DFT results

PBEsol+D3 gives tetragonal GaAl2P2As in I-4m2 (uniaxial strain ε = +4.5% along [110]) a cell volume per atom of 21.3 Å3/atom. Measurements on CaGe2Al2 (P-3m1) find a volume of 21.68 Å³/atom (293 K, diffraction). PBEsol gives CaGe2Al2 in P4/nmm a cell volume per atom of 20.8 Å3/atom. PET-OMAD-S (machine-learned potential) predicts that Cs2NaGaCl6 in Fm-3m has a cell volume per atom of 27.1 Å3/atom. HSE06 gives tetragonal MoCo3Al2 in P4/mmm a cell volume per atom of 11.5 Å3/atom. PBEsol predicts that orthorhombic ordered Ga0.5Al0.5N in Pmn2_1 (biaxially strained by -1.5% in the (001) plane) has a cell volume per atom of 10.7 Å3/atom. HSE12s predicts that SrAg2Ga2 in I4/mmm has a cell volume per atom of 22.5 Å3/atom. PBEsol gives monoclinic Mg2Si2Bi3Sb in C2 a cell volume per atom of 32.0 Å3/atom. r²SCAN predicts that trigonal In3BN3P in P3m1 (biaxially strained by +2% in the (11-20) plane) has a cell volume per atom of 15.2 Å3/atom.